Calculated properties

[HSE06] NiAlGe (F-43m), (110) surface, 9.9 Å film (remark: doubtful): density of states within about 0.2 eV of the Fermi level = 0.236 states/eV per atom
[PBEsol] In3Ga3P2Sb4 (Cm), Sn substituting for In (site 1 of 3), 1 in 9: substitution energy = 0.21 eV
[PBEsol] Ba7Bi3O2 (I4/mmm, no. 139), neutral barium-site vacancy (site 2 of 3), 24 atoms per supercell: density of states within about 0.4 eV of the Fermi level = 0.092 states/eV per atom
[r2SCANh] tetradymite-type Bi2Te2Se (R-3m, no. 166), arsenic atom occupying a bismuth lattice site, 1 in every 14 substituted: theoretical widest gap near the Fermi level = 0.961 eV, theoretical gap between filled and empty levels = 0.961 eV [observed: undoped Bi2Te2Se (kawazulite, rhombohedral tetradymite-type, R-3m): band gap = 0.3 eV (single crystal, 295 K, infrared reflectance with Kramers-Kronig analysis)]
[HSE06] ordered SrSi0.5Ge0.5H6 (R-3m, no. 166): theoretical band gap = 2.08 eV
[vdW-DF2] CaPdNiP2, (100) film, about 8 Å thick, with La for the outermost Ca: density of states within about 0.2 eV of the Fermi level = 0.377 states/eV per atom
[PBEsol] InCu3O2 (Ibam, no. 72), cadmium atom occupying an indium lattice site, Cd doping level: 16.7%: density of states within about 0.4 eV of the Fermi level = 0.226 states/eV per atom
[mBEEF] Au4AgSn (C2/m, no. 12): density of states within about 0.2 eV of the Fermi level = 0.242 states/eV per atom